Calculated properties

According to PBE, ZnIn₂SiO₆ in R3̄, No. 148 (+2% biaxial strain in the (0001) plane) has a V/N of 11.2 Å3/atom.

Measurements on unstrained GeO2 (P42/mnm) find a volume of 9.21 Å³/atom (diffraction). According to rigid-ion Morse (force field), rutile germanium dioxide (+1.5% biaxial strain in the (001) plane) has a V/N of 9.6 Å3/atom.

At the PBEsol level, Ag₂NiSn in Pmn2₁, No. 31 shows a V/N of 16.1 Å3/atom.

Experiment gives GeSe (Pnma) a volume of 22.91 Å³/atom (diffraction). According to MS2, rock-salt germanium selenide in Fm3̄m, No. 225 has a V/N of 21.6 Å3/atom.